First-principles data

compound & space group & case & theory & calculated energy band gap [eV] & lab value \\
\hline
triclinic SnSi2GeO8 & P-1 & - & mBJ & 4.20 & - \\
monoclinic VCuBr2F & P2/m & - & LAK & 0.92 & - \\
hexagonal nickel(II) selenide & P63/mmc & - & AM05 & 0.00 & - \\
monoclinic Ga4Al3N4Sb3 & Cm & - & DFT (LDA) & 0.00 & - \\
LiGeH3O3 & Pna21 & - & PBEsol0 & 5.77 & - \\
hexagonal Ti3Co3GeSi2 & P-62m & (0001) in-plane biaxial strain of +0.8% & optB86b-vdW & 0.00 & - \\
orthorhombic Ga3P2N & Cmc21 & - & DFT-PBE & 1.62 & - \\
tetragonal mercury(II) bromide & P42/nmc & (001) in-plane biaxial strain of -1% & HSE06@PBE & 2.42 & unstrained HgBr2 (Cmc21): band gap = 3.3 eV \\
orthorhombic Ir-Pt compound Ir7Pt & Cmmm & under biaxial strain of +2.4% in the (010) plane, other dimensions fixed & DFT-PBEsol & 0.00 & - \\
SnSi3Ge4 & Amm2 & +2.4% biaxial strain in the (010) plane & DFT-HSE06 & 0.31 & - \\
rock-salt SrO & Fm-3m & +2% uniaxial strain along [001], other dimensions held & HSE06@PBE & 4.98 & unstrained SrO (Fm-3m): band gap = 5.8 eV \\
PbCl2 & Fm-3m & - & DFT-PBEsol & 3.24 & PbCl2 (Pnma): band gap = 4.86 eV (probably a direct gap, at an unstated temperature, from optical spectra, on microcrystals embedded in NaCl) \\
rock-salt BaSe & Fm-3m & at 0.5 GPa & GW (G₀W₀@PBE) & 2.96 & BaSe (Fm-3m) at ambient pressure: band gap = 3.7 eV \\
rhombohedral indium scandium oxide (In3ScO6) & R3 & - & DFT-PBEsol & 1.92 & - \\
hexagonal diamond (carbon) & - & at p = 8 GPa & LDA (VWN) & 3.03 & C (phase not stated) at ambient pressure: band gap = 5.5 eV (293 K, insulating carbon) \\
tetragonal lutetium indium germanide (LuIn2Ge) & P4/mmm & - & DFT-PBEsol & 0.00 & - \\
orthorhombic TiGeSi & Fdd2 & - & DFT (LDA) & 0.00 & - \\
orthorhombic InAl3P2As2 & Pmm2 & - & HSE06@PBE & 1.78 & - \\
wurtzite SiGe & P63mc & +2.4% uniaxial strain along [11-20], other dimensions held & DFT-r2SCAN & 0.37 & Si0.5Ge0.5 (alloy, amorphous): optical gap = 1.43 eV (film, hydrogenated a-Si,Ge:H, about 50 at.% Ge, magnetron sputtered, Tauc plot) \\
tetragonal ordered W0.5Mo0.5O3 & P4mm & (001) in-plane biaxial strain of -1.2% & PBE0@PBE & 2.41 & - \\
15R-ZnS & R3m & - & DFT-PBE & 1.99 & ZnS (β, F-43m): band gap = 3.6 eV (0 K) \\
Ag2IBr & P4/nmm & - & PBE+D3 & 0.69 & - \\
SnPb8Si & Cm & - & DFT-PBE & 0.00 & - \\
Pd & Fm-3m & - & PBEsol+SOC & 0.00 & band gap = 0 eV (a metal, no gap) \\